Q: What does PBEsol+SOC give for PtCo7 (Fm-3m, no. 225)?
A: The magnetic moment per atom is 1.48 Bohr magnetons per atom.

Q: What does rev-vdW-DF2 give for CrCu2Br6 (R3, no. 146)?
A: The magnetic moment per atom is 0.23 Bohr magnetons per atom.

Q: What does DFT-PBEsol give for Cu16RuCo (C2/m, no. 12)?
A: The magnetic moment per atom is 0.09 Bohr magnetons per atom.

Q: What does rev-vdW-DF2 give for VSn2S2Se4 (C2/m) (on the lattice of TaSn2S2Se4)?
A: The magnetic moment per atom is 0.08 Bohr magnetons per atom.

Q: What does DFT (LDA) give for FeMn (P6mm, no. 183)?
A: The magnetic moment per atom is 2.97 Bohr magnetons per atom.

Q: What does PBEsol+SOC give for Np2Pt2In (P4/mbm) (remark: not the ground state)?
A: The magnetic moment per atom is 1.24 Bohr magnetons per atom.

Q: What does hybrid DFT (HSE06) give for Ba6Ni5O15 (R32) (-1% biaxial strain in the (10-10) plane)?
A: The magnetic moment per atom is 0.08 Bohr magnetons per atom.

Task: estimate the MGGAC result for ordered Hf0.5Ti0.5Br3 (P-31m, no. 162) (remark: doubtful: the k-mesh, or the interpolation on it, may be too coarse).
Answer: magnetic moment per atom 0.07 Bohr magnetons per atom

Task: estimate the AM05 result for Fe3NiO6 (Cmmm, no. 65) (under uniaxial strain of -3% in the [001] direction).
Answer: magnetic moment per atom 0.41 Bohr magnetons per atom

In experiments on UAsSe (P4/nmm), the saturation moment per atom is 0.43 μB (4.2 K, spontaneous moment from easy-axis magnetisation).
Q: What does DFT-PBEsol give for UAsSe (P4/nmm, no. 129)?
A: The magnetic moment per atom is 0.74 Bohr magnetons per atom.

Q: What does DFT (LDA) give for Ni2Cd2MgO5 (Cm, no. 8)?
A: The magnetic moment per atom is 0.15 Bohr magnetons per atom.

Q: What does PBEsol+SOC give for InMn2W (P4/mmm, no. 123)?
A: The magnetic moment per atom is 0.20 Bohr magnetons per atom.

Task: estimate the v2-sregTM result for DyCd3 (I4/mmm, no. 139) (under uniaxial strain of +2.4% in the [110] direction).
Answer: magnetic moment per atom 0.00 Bohr magnetons per atom

In the lab, SnMnCu2S4 (I-42m) shows a saturation moment per atom of 0.5875 μB (in a saturating field, 1.4 K, vibrating-sample magnetometry).
Q: What does WC give for stannite SnMnCu2S4?
A: The magnetic moment per atom is 0.59 Bohr magnetons per atom.

Experimentally, unstrained AlNi3 (L12, Pm-3m) has a saturation moment per atom of 0.0575 μB.
Task: estimate the DFT-PBEsol result for L12 AlNi3 (uniaxially strained by +1.6% along [111], zero transverse strain).
Answer: magnetic moment per atom 0.17 Bohr magnetons per atom

Q: What does TASK give for CrSnInCl6 (P3, no. 143)?
A: The magnetic moment per atom is 0.33 Bohr magnetons per atom.

Q: What does DFT (LDA) give for ReTe2Cl12 (P-1, no. 2) (under uniaxial strain of +1.2% in the [001] direction)?
A: The magnetic moment per atom is 0.20 Bohr magnetons per atom.

Task: estimate the DFT (LDA) result for Eu2H3Cl (P-3m1) (+1.6% biaxial strain in the (0001) plane).
Answer: magnetic moment per atom 2.33 Bohr magnetons per atom

Task: estimate the DFT-PBEsol result for Fe4TiMg (F-43m, no. 216) (under uniaxial strain of -0.5% in the [111] direction) (remark: doubtful).
Answer: magnetic moment per atom 0.88 Bohr magnetons per atom

Task: estimate the BEEF-vdW result for MoVTi2Te8 (Pmm2, no. 25).
Answer: magnetic moment per atom 0.06 Bohr magnetons per atom

Task: estimate the DFT-PBEsol result for Fe5Ta3 (Cmmm, no. 65).
Answer: magnetic moment per atom 0.43 Bohr magnetons per atom

Q: What does DFT-PBEsol give for Cr2Hf3C2N3 (R3m, no. 160) (lattice parameters set to Ti3Cr2C2N3 values) (remark: doubtful)?
A: The magnetic moment per atom is 0.02 Bohr magnetons per atom.

Q: What does MN15-L give for CrBaLi2O4 (I-42m, no. 121) (UUDD spin arrangement)?
A: The magnetic moment per atom is 0.00 Bohr magnetons per atom.

Task: estimate the DFT-PBEsol result for NiFe13 (Amm2, no. 38) ((100) biaxial strain, ε = -1.5%) (remark: doubtful).
Answer: magnetic moment per atom 0.11 Bohr magnetons per atom